First-principles data

| Crystal | Space group | Case | observed | Theory | Remark | Static permittivity |
|---|---|---|---|---|---|---|
| Ca6S5Se | C2/m, no. 12 | at 8 GPa | - | DFT-r2SCAN | - | 9.4 |
| Sn3GeO8 | Immm, no. 71 | - | - | DFT-r2SCAN | - | 12.5 |
| VLi3O4 | I-42m, no. 121 | - | VLi3O4 (Pmn21): static permittivity = 6.65 (powder, microwave dielectric measurement) | DFT-PBEsol | - | 6.7 |
| AlIn2Y2N5 | R-3m, no. 166 | +4.5% shear strain between [0001] and [11-20] | - | DFT-r2SCAN | - | 40.4 |
| BeNaN | Cmce, no. 64 | - | - | DFT-PBEsol | doubtful | 9.4 |
| Au2RbKCs2P2 | Pm, no. 6 | - | - | DFT-PBEsol | doubtful | 14.1 |
| MgK2GeO4 | I-4, no. 82 | - | - | DFT-r2SCAN | - | 8.2 |
| Hf3PbO8 | Immm | - | - | DFT-PBEsol | - | 26.3 |